| formula | space group | system | theory | remark | result | measured |
|---|---|---|---|---|---|---|
| Cs2 Pd3 Se4 | No. 69 | - | r2SCAN | - | formation energy from the elements -0.87 eV atom⁻¹ | - |
| Cu1 N1 Pd1 Sr2 | No. 123 | - | MS-B86bl | - | formation energy from the elements -0.31 eV atom⁻¹ | - |
| Mg2NbO3 | C2/m | - | r2SCAN | - | polycrystalline shear wave velocity 4.976 km s⁻¹; Debye temperature from elastic constants 769.3 K | - |
| ordered Sr0.5Ca0.5F2 | No. 123 | - | BEEF-vdW | - | mean atomic volume 15.9 Å^3/atom | - |
| Lu1 Mo5 | No. 123 | uniaxial strain ∥ [100]: +1% | r2SCAN | - | computed band gap E_g 0.00 eV | - |
| Ag1 Ga1 Hg2 Te4 | No. 121 | under biaxial strain of -1.2% in the (001) plane | r2SCAN | without LO-TO splitting | highest Γ-point phonon frequency 193 cm^-1 | - |
| ordered Sn0.5Ge0.5S2 | No. 82 | - | r2SCAN | - | mean atomic volume 26.5 Å^3/atom | - |
| Cs3 Nb1 Se3 Te1 | No. 160 | - | r2SCAN+D3(BJ) | - | formation energy from the elements -1.27 eV atom⁻¹ | - |
| Fe1 Mn4 | No. 87 | at 8 GPa | PBEsol | - | DOS within ~0.4 eV of E_F 1.253 states/eV per atom; highest phonon frequency at q = 0 for the cell used in the calculation 300.3 cm^-1; maximum local spin moment 1.084 Bohr magnetons | - |
| Ba1 Ca1 Li2 P2 | No. 164 | - | HISS | - | effective mass of electrons 0.47 m0 | - |
| In3 N6 Sc2 Y1 | No. 164 | - | PBEsol | - | incompressibility 187 GPa | - |
| Ca1 Hf1 Pt2 | No. 123 | - | r2SCAN | - | phonon-induced electrical resistivity parallel to the basal plane at 300 K 12.79 μΩ·cm; phonon-limited electrical resistivity ρ_c at 300 K 18.55 μΩ·cm; electron-phonon interaction constant lambda 0.352; conduction-electron mean free path at 300 K 9.116 nm | - |
| c-BP | - | uniaxial strain ∥ [110]: +1% | WC | - | strain energy E_s 1.210 meV/atom; uniaxial tensile stress (negative in compression) 3.728 GPa | - |
| 3R-TaSe2 | - | at 4 GPa | HSE06+D3(BJ) | - | DOS within ~0.2 eV of E_F 0.588 states/eV per atom; mean Fermi speed 3.798 10⁵ m/s | - |
| ordered Zn0.25Cd0.75Te | No. 160 | - | rev-vdW-DF2 | - | effective mass of electrons 0.04 m0 | - |
| Ge1 Mg2 O6 Si1 | No. 12 | - | RPA@r2SCAN | - | formation energy from the elements -2.58 eV atom⁻¹ | - |
| C2 Ge1 Nb4 Si1 | No. 187 | - | PET-OMat-S (machine-learned potential) | without LO-TO splitting | highest Γ-point phonon frequency 599 cm^-1 | - |
| Bi4 Cd2 Si1 Sn1 | No. 82 | - | PBEsol | - | DOS within ~0.4 eV of E_F 0.152 states/eV per atom; G_VRH 13.56 GPa; Young's modulus (Voigt–Reuss–Hill average) 36.48 GPa; stiffness matrix element C11 51.31 GPa; stiffness matrix element C12 33.60 GPa; stiffness matrix element C13 33.35 GPa | - |
| F1 Sc1 Se1 | No. 12 | under biaxial strain of +1.5% in the (001) plane | r2SCAN+D3(BJ) | - | lowest zone-center optical phonon frequency (negative if imaginary) 88.26 cm^-1 | - |
| As1 Ga3 S2 | No. 71 | - | SevenNet-0 (machine-learned potential) | doubtful: it relaxed to a cell whose proportions differ from the given one's by over 8% | mean atomic volume 19.1 Å^3/atom | - |
| Fe1 Ta5 | No. 123 | - | mBEEF | - | magnetization M 0.10 μB/atom | - |
| Au1 Ga1 Te2 | No. 122 | - | HSE06 | - | mean atomic volume 29.9 Å^3/atom | - |
| merenskyite (PdTe2) | - | uniaxial strain ∥ [0001]: -1.5% | PET-OMat-S (machine-learned potential) | without LO-TO splitting | highest Γ-point phonon frequency 179 cm^-1 | - |
| lithium niobate-type ZnGeO3 | - | - | r2SCAN | without LO-TO splitting | highest Γ-point phonon frequency 751 cm^-1 | - |
| B1 Be2 F2 K1 O3 | No. 155 | under biaxial strain of -2.25% in the (10-10) plane | r2SCAN+D3(BJ) | - | ⟨ε_∞⟩ 2.178; directionally averaged long-wavelength refractive index 1.476 | unstrained B1 Be2 F2 K1 O3 (R32): refractive index = 1.492 (at 400 nm, in the basal plane) |
| Au1 La1 S2 | No. 11 | uniaxial strain ∥ [100]: +2.4% | PBEsol+D3 | - | computed minimum direct energy gap 1.339 eV | - |
| CsZnP | P63/mmc | - | r2SCAN | - | mean atomic volume 28.3 Å^3/atom | - |
| Au3 Cu1 | No. 123 | - | PBEsol | - | mean atomic volume 15.6 Å^3/atom | Au3 Cu1 (Pm-3m): volume = 17.07 Å³/atom (diffraction) |
| Cd2 O4 Zr1 | No. 74 | - | r2SCAN | - | formation energy from the elements -2.26 eV atom⁻¹ | - |
| KRhS2 | R-3m | - | PET-MAD-S 1.6 (machine-learned potential) | - | formation energy from the elements -0.99 eV atom⁻¹ | - |
| In1 Ni2 Y2 | No. 71 | - | r2SCAN | without LO-TO splitting | highest Γ-point phonon frequency 205 cm^-1 | - |
| Au1 Ba1 Sb1 Sr1 | No. 216 | - | EV93 | - | hole effective mass m_h* harmonically averaged over directions 0.242 m0 | - |